[r2SCAN with the coupling to phonons] Y5AsS4 in Immm: Sommerfeld coefficient γ (r2SCAN, SOC-corrected where applicable) = 15.04 mJ/(mol K²)
[r2SCAN+rVV10] SrAl2O4 in P21: rigidity modulus = 49 GPa, modulus of elasticity = 124 GPa
[HSE06] TiGeO₄ in Cmmm, orthorhombic: lattice thermal conductivity κa at 300 K (Boltzmann transport, HSE06 hybrid functional) = 14.15 W/(m·K), BTE-calculated LTC along the b axis at 300 K using HSE06 = 16.13 W/(m·K), c-axis κl at T = 300 K obtained by solving the BTE at the HSE06 level = 26.87 W/(m·K), phonon mean free path at 50% cumulative lattice thermal conductivity at 300 K (BTE, HSE06) = 25.2 nm, HSE06-BTE average κ_lat at 300 K with no isotope scattering = 19.34 W/(m·K), four-phonon scattering fraction for heat-carrying phonons at 300 K (BTE, HSE06) = 6.8 %
[r²SCAN] Mg2CdZnSe4 in I-4: calculated bandgap = 2.33 eV
[r²SCAN] Ho2Fe3Al in R-3m: rigidity modulus = 57 GPa, modulus of elasticity = 141 GPa
[r²SCAN] (21-31)-oriented La₃AlO₆ surface in R-3, rhombohedral (remark: may be polar): surface energy σ = 1.01 J/m2
[HSE06] K2GeF6 in P-3m1: V/N = 14.7 A^3/atom [measured: volume 14.13 Å³/atom (diffraction)]
[PBEsol] (510)-oriented Ti₃Si surface in P4₂/n, tetragonal: E_vac − EF = 3.83 eV
[r2SCAN+rVV10] GdBiTe₃ in R3m, rhombohedral: largest atomic magnetic moment = 7.03 μB, net magnetization = 0.00 T, energy change from FM to the most stable non-FM ordering = -1 meV per magnetic atom
[PBEsol, on the structure from r2SCAN] FeSi-type OsSi in P213: electronic dielectric constant calculated with PBEsol = 24.30
[r2SCAN+rVV10] BaGeTeO6 in P-6c2, (0001) surface: surface energy σ = 1.08 J/m2
[HSE06] Cu₂CoSiO₅ in C2/m, monoclinic: phonon mean free path at 50% cumulative lattice thermal conductivity at 300 K (BTE, HSE06) = 33.7 nm, four-phonon scattering fraction for heat-carrying phonons at 300 K (BTE, HSE06) = 19.2 %
[r²SCAN] Hf₂TiN in Cmmm, orthorhombic: ρ = 10.61 g/cm³, E_hull (compound itself excluded from the hull) = 186 meV per atom, cohesive energy Ec = 6.45 eV per atom, electronic density of states at the Fermi level N(EF) = 0.57 per eV per atom
[r2SCAN+U] AuVO₄ in P-1, triclinic: Γ_4ph/Γ_total of heat-carrying phonons at 300 K (r2SCAN+U, BTE) = 5.4 %, r2SCAN+U lattice thermal conductivity at 300 K for a grain size of 50 nm, normalized to the bulk value = 45.4 %
[r²SCAN] Na₂Sn₃O₇ in Pnma, orthorhombic: net spin moment = 0.00 μB per atom
[r2SCAN+rVV10] RbNa₂HoI₆ in C2, monoclinic (remark: 4f moments left out): net spin moment = 0.00 μB per atom